First-principles data

Formula  Space group  lab value  Theory  Average volume per atom [Å3/atom]
AlN3Ti4  P63/mmc  volume = 11.33 Å³/atom (diffraction)  r2SCAN+D3  11.1
B1 holmium(III) nitride  -  volume = 14.44 Å³/atom (diffraction)  r2SCAN0  14.2
farringtonite (tribasic magnesium phosphate)  -  volume = 10.99 Å³/atom (diffraction)  SCAN  12.0
Ni3(BO3)2  Pnnm  volume = 9.07 Å³/atom (diffraction)  revPBE  9.6